First-principles data

Compound; Space group; Case; experiment; Theory; Remark; Result
AcAgOSe; P4/nmm; +1% biaxial strain in the (110) plane; -; WC; -; computed band-gap energy 0.8 eV
Rb3TaTe2Po2; Fmm2; -; -; DFT (PBEsol); doubtful; "mean clamped-ion dielectric constant 5.541; polarization-averaged long-wavelength refractive index 2.354"
VCoGe; F-43m; -; -; PET-OMat-S (machine-learned potential); -; atomic volume 14 Å3/atom
SrSn2Ge2; P-3m1; -; -; hybrid DFT (HSE06); without LO-TO splitting; top zone-centre optical mode 178 cm^-1
Y2B2O4SeS; Cm, #8; -; -; hybrid DFT (HSE06); -; atomic volume 19 Å3/atom
Ag3Zn; Pm-3m; -; -; optB88-vdW; -; "mean density of states in a window of roughly ±0.2 eV centred on EF 0.278 states/eV per atom; avg. Fermi velocity vF 11.68 10⁵ m/s"
Pb2AsI; R-3m, #166; -; -; DFT (PBEsol); -; lowest ω_opt(Γ) (< 0 if imaginary) 52.09 cm^-1
Sr2SeI2; P-3m1, #164; -; -; PET-OMAD-S+D3(BJ) (machine-learned potential); -; atomic volume 35 Å3/atom
Zr8AgAuIn2; C2/m; +1% biaxial strain in the (001) plane; -; HISS+SOC; -; computed band-gap energy 0.0 eV
ScNbCr4 intermetallic; F-43m, #216; -; -; MACE-MPA-0 (machine-learned potential); -; "longitudinal wave velocity of the polycrystalline aggregate 6.022 km/s; polycrystalline shear wave velocity 2.758 km/s; Debye temperature (elastic) 379.6 K"
lithium yttrium sulfide LiYS2; R-3m, #166; -; -; DFT (PBEsol); -; atomic volume 20 Å3/atom
MnAl; Pm-3m; +1.6% biaxial strain in the (110) plane; -; optPBE-vdW; without LO-TO splitting; top zone-centre optical mode 337 cm^-1
calcium yttrium aluminum oxide CaY2AlO; P4/mmm, #123; -; -; DFT (r2SCAN); -; electrical resistivity at 300 K 29 μΩ-cm
Ta2AuAl intermetallic; I4/mmm, #139; -; -; hybrid DFT (HSE06); -; atomic volume 17 Å3/atom
strontium cadmium sulfide Sr2CdS3; Immm, #71; -; -; DFT (PBEsol); -; computed lowest direct bandgap 2.090 eV
Nb4Rh intermetallic; R-3m, #166; -; -; DFT (r2SCAN); -; electrical resistivity at 300 K 24 μΩ-cm
TaNbC2; Pmmn; -; -; DFT (r2SCAN); without LO-TO splitting; top zone-centre optical mode 651 cm^-1
Ca2RuZn6 intermetallic; P-3m1, #164; -; -; DFT (PBEsol); -; "mean density of states in a window of roughly ±0.2 eV centred on EF 0.399 states/eV per atom; polycrystalline shear modulus in the Voigt-Reuss-Hill approximation 29.04 GPa; Hill Young's modulus EH 76.84 GPa; elastic constant C11 114.2 GPa; elastic constant C12 36.03 GPa; elastic constant C13 61.70 GPa"
Ti2RuCu intermetallic; P4/mmm, #123; -; -; DFT (PBEsol); without LO-TO splitting; top zone-centre optical mode 299 cm^-1
Cs3RbAu2HCl; Pm, #6; -; -; hybrid DFT (HSE06); -; "Γ-point frequency of the computational cell's topmost phonon branch 444.4 cm^-1; mixing energy relative to Cs4Au2HCl and Rb4Au2HCl in the P2/m structure 4.558 meV per atom"
S (sulphur); Cmme, #67; -; S (Fddd): volume 25.32 Å³/atom (diffraction); HSE06+D3; -; atomic volume 26 Å3/atom
AuAlS2; P63/mmc; -; -; GW (G₀W₀@LDA); -; computed lowest direct bandgap 2.720 eV
LaCu4In; Cmmm; -; -; hybrid DFT (HSE06); -; lowest ω_opt(Γ) (< 0 if imaginary) 66.78 cm^-1
C40 chromium disilicide; -; at 15 GPa; CrSi2 (P6422) at ambient pressure: volume 12.02 Å³/atom (diffraction); DFT (r2SCAN); -; atomic volume 11 Å3/atom
Cs2Te; Pnma; -; band gap 3.3 eV; RS-DDH; -; computed band-gap energy 3.3 eV
YNiZn4 intermetallic; P-6m2, #187; -; -; DFT (PBEsol); -; "elastic constant C33 208.2 GPa; elastic constant C44 57.21 GPa; orientationally averaged unscreened plasma frequency 4.652 eV; bare in-plane plasma frequency ωp,ab 4.308 eV; intraband plasma energy for polarisation parallel to the c axis 5.273 eV; bulk resistivity × MFP, directional mean 12.01 10⁻¹⁶ Ω m²"
PdNiCuIn intermetallic; P-1, #2; -; -; hybrid DFT (HSE06); -; computed band-gap energy 0.0 eV
IrN2; P21/c; -; -; PET-OMat-S (machine-learned potential); -; lowest ω_opt(Γ) (< 0 if imaginary) 173.5 cm^-1
HfAu2In; Fm-3m; -; "a = 6.514 Å (Cu2AlMn type, major phase of a two-phase alloy; Heusler ordering not confirmed, X-ray powder diffraction)"; DFT (r2SCAN); -; "density 14.93 g/cm3; avg. NN distance rNN 2.917 Å; a 6.737 Å; mean distance between the hafnium site and the 8 closest atoms 2.917 Å"
Pb2Zn2Se3Te; Pm, #6; -; -; DFT (r2SCAN); without LO-TO splitting; top zone-centre optical mode 206 cm^-1
CaAl2C2; P-3m1; -; -; DFT (r2SCAN); -; "a 3.461 Å; unit-cell parameter c 6.256 Å; density 3.021 g/cm3; avg. NN distance rNN 2.182 Å; minimum first-shell coordination distance d_min of C 2.053 Å; distance from C to its farthest first-shell neighbor 2.156 Å"
Cd3Hg2STe4; Imm2, #44; -; -; DFT (r2SCAN); -; ΔHf -0.4 eV per atom